We ran DD-RSH-CAM on Cu2Cs2Cl2IBr (Amm2, No. 38) (+4.5% uniaxial strain along [001]) and found that its calculated band gap is 5.17 eV.

When AgSeO3 (P21/m, No. 11) is calculated with HISS, the calculated band gap is 3.31 eV.

When Zr6Ta3IrRh2 (Cmmm) is calculated with DFT (PBEsol), the calculated band gap is 0.00 eV.

Experiment gives ZnSe0.5Te0.5 (alloy, F-43m) a band gap of 2.12 eV. When Zn2SeTe (Pmc21) is calculated with DFT-LDA, the calculated band gap is 0.92 eV.

We ran r2SCAN meta-GGA on SnCdSiO5 (C2/c, No. 15) (-2.4% uniaxial strain along [001]) and found that its calculated band gap is 3.17 eV.

When Mg3PBr3 (Pm, No. 6) (on the lattice of Mg3PCl3) is calculated with HSE03, the calculated band gap is 2.69 eV.

We ran HSE06 hybrid DFT on Al2WV3C2 (P3m1, No. 156) and found that its calculated band gap is 0.00 eV.

We ran HISS on CdInGaSe2Te2 (C2) (at 4 GPa) and found that its calculated band gap is 2.23 eV.

When GaIn4As3Sb2 (Cm, No. 8) is calculated with HISS+SOC, the calculated band gap is 0.22 eV.

When In2Ag2GeO6 (C2/m, No. 12) is calculated with HSE06 hybrid DFT, the calculated band gap is 1.96 eV.

We ran HSE06 hybrid DFT on VK3O4 (I-42m, No. 121) (-1% biaxial strain in the (001) plane) and found that its calculated band gap is 5.20 eV.

When Ca2NaAsO (P4/mmm, No. 123) is calculated with DD-RSH-CAM, the calculated band gap is 1.87 eV.

We ran M06-HF on AlNaPoTe (Ima2, No. 46) and found that its calculated band gap is 6.31 eV.

We ran HSE06 hybrid DFT on InGaNAs (R3m) (-3% biaxial strain in the (0001) plane) and found that its calculated band gap is 0.00 eV.

We ran B1WC on GaBi2O4F (C2/m, No. 12) and found that its calculated band gap is 3.38 eV.

In experiments on CdAl2Se4 (I-4), the optical gap is 2.95 eV (assuming a direct transition, at room temperature, by optical transmittance and reflectance, on a single crystal). We ran evGW0@r2SCAN on defect chalcopyrite CdAl2Se4 (I-4) and found that its calculated band gap is 3.66 eV.

As measured, InLiS2 (Pna21) has a band gap of 3.57 eV (298 K). When chalcopyrite InLiS2 (I-42d, No. 122) is calculated with HSE06 hybrid DFT, the calculated band gap is 3.27 eV.

We ran DD-r2SCANH on SnCdBr6 (R-3, No. 148) and found that its calculated band gap is 2.63 eV.

In experiments on unstrained BN (phase not stated), the band gap is 6.4 eV (300 K, indirect). We ran DFT-LDA on wurtzite BN (+2.4% uniaxial strain along [1-100]) and found that its calculated band gap is 5.02 eV.

When Cd2CaSb2 (P-3m1, No. 164) (at 8 GPa) is calculated with vdW-DF-cx, the calculated band gap is 0.34 eV.

When SnZnAuCuSe4 (I-4, No. 82) is calculated with DFT (PBEsol), the calculated band gap is 0.00 eV.

We ran HSE12 on NbCoRuSi2 (I-4m2) and found that its calculated band gap is 0.00 eV.

When YB (Cmcm) is calculated with HSE06 hybrid DFT, the calculated band gap is 0.00 eV.

When PtK2S2 (Immm, No. 71) is calculated with HSE06 hybrid DFT, the calculated band gap is 2.38 eV.

When HfAl2MgO6 (R3, No. 146) is calculated with HSE06 hybrid DFT, the calculated band gap is 6.96 eV.

When SnZnBr6 (R-3, No. 148) is calculated with DSH, the calculated band gap is 2.43 eV.

When MgY2SnN4 (I-42m) is calculated with evGW0@r2SCAN, the calculated band gap is 2.05 eV.

We ran GW (G0W0 from r2SCAN) on Al2GaAs3 (I-4m2, No. 119) (at 3 GPa) and found that its calculated band gap is 1.97 eV.

When In4GaP3Bi2 (Imm2, No. 44) is calculated with HSE06 hybrid DFT, the calculated band gap is 0.00 eV.

We ran r2SCAN+rVV10 on ZnPt2CaSr (Imm2, No. 44) and found that its calculated band gap is 0.00 eV.

We ran rVV10 on SnNaBr3 (Cmc21, No. 36) and found that its calculated band gap is 2.20 eV.

In the lab, Ga0.2In0.8N (alloy, P63mc) shows a band gap of 0.98 eV (film, 10 K, photoluminescence). We ran HSE06 hybrid DFT on In4GaN5 (I-4m2, No. 119) (on the lattice of ScIn4N5) and found that its calculated band gap is 0.62 eV.